Computed values

MgBeSn2As4 (I-4); hybrid DFT (HSE06); computed band gap: 1.25 eV
tetragonal AuPdSn (I4mm), on the lattice of AgAuSn; HISS; computed band gap: 0.00 eV
wurtzite GaSb (P63mc); DFT (r2SCAN); computed band gap: 0.41 eV; vs lab value: GaSb (P63mc): band gap 0.84 eV (nanostructure, monochromated valence EELS onset)
NaSrInF6 (P312), on the lattice of NaSrGaF6; hybrid DFT (HSE06) (remark: doubtful: two programs disagree under PBEsol); computed band gap: 8.02 eV